Calculated properties

Experimentally, PdTe2 (P-3m1) has a volume of 23.90 Å³/atom (113 K, diffraction).
Task: estimate the optB86b-vdW result for palladium ditelluride (P-3m1, no. 164).
Answer: cell volume per atom 24.6 Å3/atom

Task: estimate the r2SCAN+rVV10 result for a (001) slab of chalcopyrite zinc tin phosphide (I-42d, no. 122) (remark: may be polar).
Answer: surface energy per unit area 1.20 J/m2

Q: What does DFT (r2SCAN) give for a (151) slab of Cd2Ag3 (Fdd2, no. 43)?
A: The surface energy per unit area is 0.88 J/m2.

Task: estimate the Boltzmann equation in the hybrid HSE06 result for brannerite-type cobalt metavanadate.
Answer: HSE06-BTE average phonon linewidth normalized by frequency at room temperature 14.33 %

Q: What does r2SCANh give for barium tetratitanate (Pmmn, no. 59)?
A: The ΔHf is -3.41 eV/atom.

Task: estimate the r2SCAN+U result for Cu8Fe2O5(PO4)4 (C2).
Answer: ΔHf -1.64 eV/atom

Task: estimate the rev-vdW-DF2 result for Mg2BaLi2Si2 (R-3m, no. 166).
Answer: ΔHf -0.34 eV/atom

Task: estimate the DFT-PBEsol result for Zn2BaO3 (Cmc2_1, no. 36).
Answer: net magnetic moment μ 0.00 μB/atom

As measured, Tl2Te3 (C2/c) has a band gap of 0.68 eV.
Q: What does hybrid DFT (HSE06) give for dithallium tritelluride (C2/c, no. 15)?
A: The theoretical smallest valence-to-conduction band separation at the same k-point is 1.18 eV.

Task: estimate the DFT (r2SCAN) result for a (112) slab of PtMn3Ti4 (Pmmm, no. 47).
Answer: surface energy per unit area 1.94 J/m2

Q: What does DFT (r2SCAN) give for Lu2BaO4 (Cmcm, no. 63)?
A: The ρ is 8.72 g/cc, the ΔE vs. competing phases is 45 meV/atom and the energy of cohesion is 6.68 eV/atom.

Q: What does Boltzmann equation in r2SCAN give for ScSnH (Pnma) (temperature: 300) (remark: without scattering by electrons; metallic, and in good metals electrons carry most of the heat; the lattice part leaves out scattering by electrons, so may be too high)?
A: The orientation-averaged phonon thermal conductivity at room temperature from r²SCAN Boltzmann transport calculations is 2.08 W/(m·K), the κ_lat along the lowest-conductivity axis (T = 300 K, r²SCAN) is 1.42 W/(m·K) and the κph anisotropy (most conductive over least conductive direction) at room temperature in r2SCAN is 1.96.

Task: estimate the HSE06, on the structure from r2SCANh, of the electrons alone, at long wavelengths result for bismuth tantalate (Pnna, no. 52).
Answer: refractive index from the HSE06 hybrid functional 2.232 and HSE06 birefringence 0.054

Task: estimate the DFT (r2SCAN) result for FeMnB (C2/m, no. 12).
Answer: ΔHf -0.23 eV/atom

Task: estimate the hybrid DFT (HSE06) result for HgAg2SiSe4 (Pmn2_1, no. 31).
Answer: theoretical band-gap energy 1.02 eV

Q: What does DFT (r2SCAN) give for LaIrO3 (Pnma)?
A: The cell volume per atom is 12.7 Å3/atom.